## WMoSn (space group I4/mmm), +0.5% biaxial strain in the (001) plane
optB88-vdW results
density of states within about 0.2 eV of the Fermi level: 0.355 states/eV per atom

## trigonal ordered Zr0.5Ti0.5SeTe (space group P3m1)
optB88-vdW results
volume: 27.2 Å³ per atom

## cubic AlNbO4 (aluminum orthoniobate) (space group F-43m)
r2SCAN results
volume: 23.6 Å³ per atom

## orthorhombic WNb (space group Cmme)
r2SCAN+D3(BJ) results
formation energy: -0.04 eV per atom

## trigonal Ga2Pt2Rh (space group P-3m1)
HSE06 results
formation energy: -0.74 eV per atom

## rhombohedral ZnNa4As2 (space group R-3m)
HSE06 results
computed smallest direct gap: 1.367 eV

## tetragonal ordered CuGe0.5Si0.5As2 (space group I-42m)
PBEsol results
volume: 20.4 Å³ per atom

## monoclinic ordered K0.5Rb1.5ZnSe2 (space group Cm)
HSE06 results
highest zone-centre vibration of the computed cell: 216.7 cm⁻¹
energy of mixing from K2ZnSe2 and Rb2ZnSe2 in the Ibam structure: 2.453 meV/atom

## rock salt gallium monotelluride (space group Fm-3m)
r2SCAN+SOC results
volume: 25.3 Å³ per atom
observed: GaTe (C2/m): volume 29.94 Å³/atom (diffraction)

## rhombohedral AlGaNP (space group R3m), +0.5% isotropic strain within the (0001) plane
HSE06 results
energy relative to the unstrained cell: 0.524 meV/atom
mean in-plane stress, positive in tension: 1.137 GPa

## rhombohedral TlPF6 (thallous hexafluorophosphate) (space group R-3)
PBEsol results
elastic constant C33: 38.77 GPa
elastic constant C44: 4.29 GPa
longitudinal speed of sound in a polycrystal: 2.124 km/s
transverse speed of sound in a polycrystal: 1.103 km/s
elastic Debye temperature: 149.3 K

## AgCd2AlSe4 (space group I-42m)
PET-OMAD-S (machine-learned potential) results
bulk modulus: 54 GPa

## rhombohedral InKO2 (space group R-3m)
optB88-vdW results
volume: 14.9 Å³ per atom

## IrRh3P4S4 (space group R3)
PBEsol results
static dielectric constant: 19.9

## monoclinic Mg4SrS3O2 (space group Cm)
r2SCAN results
volume: 16.3 Å³ per atom

## ScNbMoGa (space group P4mm), +1% biaxial strain in the (110) plane
HSE06 results
computed band gap: 0.00 eV

## monoclinic Ag4AuCu (space group C2/m)
PBEsol results
formation energy: 0.02 eV per atom

## orthorhombic ordered GaP0.4Sb0.6 (space group Imm2)
r2SCAN results
density: 5.139 g/cm³
mean distance to the nearest neighbour: 2.457 Å
lattice constant a: 4.143 Å
lattice constant b: 20.67 Å
lattice constant c: 5.855 Å
mean distance from the Ga site to its 4 nearest neighbours: 2.540 Å

## tetragonal TlTa3 (space group P4/mmm), at a pressure of 3 GPa
HISS results
density of states within about 0.2 eV of the Fermi level: 0.369 states/eV per atom
mean Fermi velocity: 4.633 10⁵ m/s

## orthorhombic Cu3ZnLa2 (space group Pmm2)
PBEsol results
formation energy: -0.20 eV per atom

## orthorhombic Zn3PbSSe3 (space group Pmm2), using the PbCd3SSe3 cell parameters
r2SCAN results
remark: without LO-TO splitting
highest zone-center phonon frequency: 217 cm⁻¹

## ZnTl2Se4 (space group I-42m)
PBEsol results
bulk modulus: 30 GPa

## galena (PbS) (space group Fm-3m), +3% uniaxial strain along [110], other dimensions held
HSEsol results
computed band gap: 0.67 eV
observed: unstrained PbS (Fm-3m): band gap 0.4 eV (298 K)

## tetragonal Pt3Ti (space group I4/mmm)
PBEsol results
formation energy: -0.84 eV per atom